Q: What does HSEsol give for a (100)-oriented MgMo₂Si₂ surface (space group P4/mbm) (t_film = 6.6 Å)?
A: The calculated band gap is 0.0 eV.

Task: estimate the LC-ωPBE result for Zn4Si3GeO12 (space group R3).
Answer: calculated band gap 11.1 eV

Q: What does r2SCAN give for a (001)-oriented Sr₂In₂Al surface (space group C2/m) (t_film = 10.5 Å)?
A: The calculated band gap is 0.0 eV.

Q: What does PBEsol give for a film, in (001) orientation, of ErTiGe (approximately 8 Å thick, with La on the outermost Er sites)?
A: The calculated band gap is 0.0 eV.

Q: What does HSE06 give for Au3GeSb (space group P-1)?
A: The calculated band gap is 0.0 eV.

Q: What does r2SCAN give for a (111)-oriented Li₂PtH₆ surface (space group Fm3̄m) (t_film = 15.3 Å)?
A: The calculated band gap is 3.6 eV.

Task: estimate the HSE06 result for the (001) surface of Hf3N4 (space group C2/m) (10.8 Å film).
Answer: calculated band gap 2.7 eV
Experimentally, bulk Hf3N4 (I-43d) has a band gap of 1.8 eV (at an unstated temperature, by x-ray absorption and emission).

Q: What does SCAN+rVV10 give for a (110)-oriented V₄W₃Mn surface (space group P4/mmm) (t_film = 10.6 Å)?
A: The calculated band gap is 0.0 eV.

Task: estimate the PBEsol+DMFT result for Rh₂In₂Sn (space group P4/mbm).
Answer: calculated band gap 0.0 eV

Q: What does MS1 give for a nanosheet of ScSb₅Se₃Te₆ (space group Cm) (2-layer-thick film)?
A: The calculated band gap is 0.5 eV.

Q: What does r2SCAN give for SrLaCoH₆ (space group F4̄3m)?
A: The calculated band gap is 0.0 eV.

Q: What does HSE06 give for WTiO₄ (space group I4₁md)?
A: The calculated band gap is 0.0 eV.

Q: What does r2SCAN+D3(BJ)-ATM give for the (001) surface of Cs4RuO4 (space group I4/m) (5.9 Å film) (remark: not the ground state)?
A: The calculated band gap is 0.8 eV.

Q: What does r2SCAN+D3(BJ)+SOC give for a (112̄0)-oriented Ti₂Ge surface (space group P6₃/mmc) (t_film = 13.4 Å)?
A: The calculated band gap is 0.0 eV.

Task: estimate the PBEsol+DMFT result for TiSe3 (space group P21/m).
Answer: calculated band gap 0.0 eV

Q: What does HSE06+D3(BJ) give for SnS₂ (space group Cmc2₁)?
A: The calculated band gap is 2.2 eV.
Experiment gives SnS2 (CdI2 type, P-3m1) a band gap of 2.22 eV (single crystal, 300 K, indirect, allowed transitions, optical absorption).

Task: estimate the r2SCAN result for HfCo₄Ga₃ (space group P4/mmm).
Answer: calculated band gap 0.0 eV

Q: What does r2SCAN give for a (110)-oriented SrLaAgIn surface (space group F4̄3m) (t_film = 11.0 Å)?
A: The calculated band gap is 0.0 eV.

Q: What does HSE06 give for a (112̄0)-oriented Hf₂ZrSiC₄ surface (space group P3m1) (t_film = 7.0 Å)?
A: The calculated band gap is 1.6 eV.

Task: estimate the HSE06 result for a (100)-oriented Ba₂Bi₂S₅ surface (space group C2/m) (t_film = 11.8 Å).
Answer: calculated band gap 1.9 eV

Task: estimate the PBEsol result for Ni₂CuAl₃ (space group P4/mmm).
Answer: calculated band gap 0.0 eV

Q: What does r2SCAN+D3(BJ) give for Li₃CuCl₄ (space group R3m)?
A: The calculated band gap is 2.3 eV.

Q: What does PBEsol give for a (010)-oriented LiAuS₂ surface (space group C2/m) (t_film = 12.4 Å)?
A: The calculated band gap is 0.2 eV.

Task: estimate the HSE06 result for a (101̄0)-oriented BaY₃Ru surface (space group P6₃/mmc) (t_film = 20.2 Å).
Answer: calculated band gap 0.0 eV

Q: What does r2SCAN give for the (100) surface of SnTe5 (space group P2/m) (11.0 Å film)?
A: The calculated band gap is 0.0 eV.

Task: estimate the r2SCAN+rVV10 result for a sheet of Mn2Ga2Se5 (space group P-3m1) (2 layers) (remark: not the ground state).
Answer: calculated band gap 0.0 eV

Task: estimate the HSE06 result for a (101̄0)-oriented Ca₂SnTe₃ surface (space group P3̄m1) (t_film = 11.6 Å).
Answer: calculated band gap 1.3 eV

Task: estimate the HISS result for a (110)-oriented Ti₃Se₄ surface (space group C2/m) (t_film = 13.3 Å).
Answer: calculated band gap 0.0 eV
Experimentally, bulk Ti3Se4 (C2/m) has a band gap of 0 eV (metallic, no gap).

Task: estimate the HSE12s result for a (001)-oriented ordered Sr₀.₇Ca₀.₃ surface (space group P1̄) (t_film = 10.2 Å).
Answer: calculated band gap 0.0 eV

Task: estimate the PBEsol result for a (112̄0)-oriented KLiMnCl₆ surface (space group P312) (t_film = 12.5 Å).
Answer: calculated band gap 0.3 eV

Task: estimate the HSE06 result for a (010)-oriented PbSnS₃ surface (space group Pnma) (t_film = 3.9 Å).
Answer: calculated band gap 3.2 eV
Experimentally, bulk PbSnS3 (orthorhombic, Pnma) has a band gap of 1.05 eV.

Q: What does r2SCAN give for a (110)-oriented CoPt₂ surface (space group I4/mmm) (t_film = 7.6 Å)?
A: The calculated band gap is 0.0 eV.